First-principles data

We ran SevenNet-0 (machine-learned potential) on In2TeN (R-3m, #166) (remark: without LO-TO splitting) and found that its maximum zone-center phonon frequency (no LO-TO splitting) is 121 cm⁻¹.

We ran LDA on Ta2MoHg (Fm-3m, #225) (remark: without LO-TO splitting) and found that its maximum zone-center phonon frequency (no LO-TO splitting) is 188 cm⁻¹.

Measurements on unstrained Al2O3 (corundum, R-3c) find a highest zone-centre phonon of 751 cm⁻¹ (ceramic, Raman backscattering). We ran r2SCAN on Al2O3 (R3m) (+1.5% biaxial strain in the (0001) plane) (remark: without LO-TO splitting) and found that its maximum zone-center phonon frequency (no LO-TO splitting) is 804 cm⁻¹.

We ran LDA on ScAlN2 (P-6m2, #187) (remark: without LO-TO splitting) and found that its maximum zone-center phonon frequency (no LO-TO splitting) is 687 cm⁻¹.